Simulation summary

| formula | space group | system | experimental value | method | net magnetization [μB per atom] |
|---|---|---|---|---|---|
| tetragonal TiMnPt₂ | I4/mmm | - | - | AM05 | 0.87 |
| MnPt5 | Cmmm | - | - | LDA | 0.72 |
| stranskiite (CuZn₂As₂O₈) | - | - | - | TPSSh | 0.08 |
| orthorhombic MgTi₂Pt₂ | Immm | - | - | revTPSS | 0.17 |
| tetragonal EuFeCoP₂ | I4̄m2 | - | - | PBEsol | 1.36 |
| orthorhombic Sr₂CoO₃ | Immm | lattice parameters set to Ca₂CoO₃ values | - | r2SCAN | 0.17 |
| tetragonal Er₂BiS₂ | I4/mmm | - | - | HSE06 | 1.40 |
| InMnGaF6 | P312 | -1.5% biaxial strain in the (0001) plane | - | PBEsol+U | 0.56 |
| rhombohedral CaLa₂VO₆ | R3̄ | - | - | LC-ωPBE | 0.10 |
| D022 VPt₃ | I4/mmm | - | saturation moment per atom = 0.025 μB (4.2 K, high-field magnetization to 150 kOe) | WC | 0.13 |
| orthorhombic Sr₃Fe₂O₅ | Immm | 4 GPa | - | PBEsol | 0.48 |
| VWS2Te2 | P3m1 | on the lattice of NbWS2Te2 | - | rVV10 | 0.13 |